hexagonal Sc2O2S (scandium oxysulfide) (space group P6_3/mmc, No. 194) by PBEsol => average volume per atom 13 Å^3/atom [experiment: volume = 13.43 Å³/atom (diffraction)]